Calculated properties

Within DFT-r2SCAN, NbTi3 in Cmcm, No. 63 is found to have a density of 5.55 g cm⁻³, an energy relative to competing phases of 59 meV per atom, an atomization energy per atom of 5.06 eV per atom and a D(E_F) of 1.24 per eV per atom.
SrAg2Si2 in I4/mmm was studied in anisotropic Eliashberg theory in PBEsol, where its anisotropic Eliashberg T_c equals 0.0 K.
Within DFT-HSE06, Li3ClF6 in Cm is found to have a magnetization M of 0.00 Bohr magnetons per atom.
lanthanum nitride (LaN) in Cmcm, No. 63 was studied in DFT-r2SCAN, where its computed energy band gap equals 0.66 eV.
Sn2SrZn2 in I4/mmm, No. 139 was studied in DFT-PBEsol, where its atomic volume equals 23.6 Å^3/atom.
Within r²SCAN, Reuss's bound at 300 K, Ag7Sn in P-6m2, No. 187 is found to have a r2SCAN Reuss-averaged bulk modulus at 300 K of 86.2 GPa.
Within DFT-PBEsol, LiNi3Sn2 in P6/mmm, No. 191 is found to have an electrical resistivity due to phonon scattering at 300 K along the least resistive direction of 5.45 μΩ-cm, a maximum-to-minimum directional resistivity ratio of 5.24, a ρ_ph(77 K) from Ziman's resistivity formula of 1.94 μΩ-cm, a temperature coefficient of the phonon-limited resistivity at 300 K of 0.36 % per K, an electron momentum relaxation time at 300 K (Drude model) of 22.6 fs and a DFT-PBEsol intraband plasma frequency of 4.28 eV.
Within DFT-r2SCAN, LiPb3 in Pm-3m, No. 221 is found to have a magnetization M of 0.00 Bohr magnetons per atom.
CuGeSc in P-62m, No. 189 was studied in DFT-r2SCAN, where its formation energy from the elements equals -0.71 eV per atom.
Within DFT-PBEsol, NaRh2Si2 in I4/mmm, No. 139 is found to have a room-temperature resistivity of 18.4 μΩ-cm.
Within Boltzmann equation in PET-MAD, on a structure that the potential relaxed and DFT didn't, potassium lanthanum fluoride (KLaF4) in P4/mmm, No. 123 (temperature: 300) is found to have an orientationally averaged κ_ph at T = 300 K from the BTE with MLIP force constants of 4.91 W/(m·K), a lattice contribution to the thermal conductivity at 300 K, maximum over all directions (Boltzmann transport, machine-learnt potential) of 5.92 W/(m·K), a lowest directional lattice thermal conductivity at 300 K from the Boltzmann transport equation with a machine-learning interatomic potential of 2.89 W/(m·K), a lattice thermal conductivity anisotropy ratio κ_max/κ_min at 300 K (BTE, machine-learned potential) of 2.05, a κ_L,avg (300 K, isotopically pure, BTE, MLIP) of 4.92 W/(m·K) and a mean relative phonon linewidth at 300 K (BTE, machine-learning potential) of 3.3 %.
Within DFT-r2SCAN, hexagonal delafossite copper scandium oxide is found to have a density of 4.59 g cm⁻³, an energy relative to competing phases of 8 meV per atom and an atomization energy per atom of 5.99 eV per atom.
Ag3KSe2 in C2/m, No. 12 was studied in r²SCAN+rVV10, where its atomic volume equals 23.4 Å^3/atom. Measurements on it find a volume of 23.98 Å³/atom (diffraction).
Be2PdRh in Fm-3m, No. 225 (pair: Pd Rh) was studied in a learned potential, in random cells that it relaxed and DFT didn't, where its ordering energy from a machine-learning potential, with cells relaxed by the potential rather than by DFT equals 1 meV per atom.
marcasite-type RuP2 in Pnnm was studied in r²SCAN, at 300 K with vibrations, where its equilibrium volume at 300 K (r2SCAN + phonons) equals 14.68 Å^3/atom. In the lab, it shows a volume of 14.42 Å³/atom (diffraction).
ilmenite-type LiAsO3 in R-3 was studied in DFT-r2SCAN, where its shear modulus μ equals 53 GPa and its elastic modulus equals 137 GPa.